First-principles data

| Formula | Symmetry | Case | Method | Remark | Result | observed |
|---|---|---|---|---|---|---|
| Mn-Co-Pd-Ni compound MnCoPd2Ni8 | P-1 | - | r2SCAN meta-GGA | - | net moment 0.99 μB/atom | - |
| half-Heusler ScNiBi | F-43m | - | r2SCAN meta-GGA | - | lattice constant a 6.210 Å; density 8.672 g/cm³; mean distance to the nearest neighbour 2.689 Å; shortest distance between two atoms 2.689 Å | a = 6.19 Å (half-Heusler (MgAgAs type), single crystal, X-ray diffraction) |
| CsHSe | - | (100) film, about 10 Å thick (on the ordered crystal's own axes) | HISS+SOC | - | calculated band gap 3.82 eV | - |
| sodium strontium ruthenium oxide (NaSrRu2O6) | Pmc21 | neutral sodium-site vacancy, 40-site supercell | HSE12 | - | largest spin moment on one atom 1.565 μB | - |
| Pd-Ag-Sn compound PdAgSn4 | P4/mmm | (101) surface plane, 15.1 Å thick layer | HISS | doubtful: it includes the strain energy of another functional's geometry | surface energy 0.54 J/m2 | - |
| CeNi2Ge2 | I4/mmm | (100) surface, 6.1 Å film | PBEsol+SOC | - | density of states within about 0.2 eV of the Fermi level 2.007 states/eV per atom; largest spin moment on one atom 0.698 μB; largest orbital moment on one atom, in size 0.733 μB | - |
| lithium europium oxide (LiEuO2) | Pnma | - | HSE06 hybrid DFT | doubtful | calculated band gap 3.37 eV | - |
| zirconium titanium nitride (Zr2Ti5N7) | R-3m | - | DFT-LDA | - | density of states within about 0.4 eV of the Fermi level 0.399 states/eV per atom | - |
| Cd3STe2 | Imm2 | (100) surface plane, 11.1 Å thick layer | SCAN | - | ionization energy 5.67 eV | - |
| Sr2K2STe2 | Immm | - | r2SCAN meta-GGA | - | calculated band gap 2.37 eV | - |
| Sc-Pd-Ag compound Sc4PdAg3 | P4/mmm | (110) surface plane, 4.7 Å thick layer | HSE03 | doubtful: it includes the strain energy of another functional's geometry | surface energy 1.18 J/m2 | - |
| In3AlSb4 | R3m | Te substituting for Sb (site 4 of 4), 1 in 16 | r2SCAN meta-GGA | doubtful | substitution energy 0.17 eV | - |
| ordered Si0.25Ge0.75C | Cm | neutral carbon-site vacancy (site 4 of 4), 32-site supercell | r2SCAN meta-GGA | - | calculated widest gap near the Fermi level 0.214 eV; calculated gap between filled and empty levels 0.197 eV | - |
| barium calcium copper phosphide (BaCaCu8P4) | C2/m | - | r2SCAN meta-GGA | - | volume 16.4 Å³/atom | - |
| Zr-Nb-Mo compound ZrNb2Mo | P4/mmm | - | r2SCAN+SOC | - | density of states within about 0.2 eV of the Fermi level 1.169 states/eV per atom; mean Fermi velocity 4.297 10⁵ m/s | - |
| chalcopyrite CuAlSe2 | I-42d | Ni substituting for Al, 1 in 10 | DFT-LDA | doubtful: the moment doesn't fit the electron count, so bands are partly filled on this k-mesh | net spin moment of the cell 2.638 μB; largest spin moment on one atom 1.160 μB | - |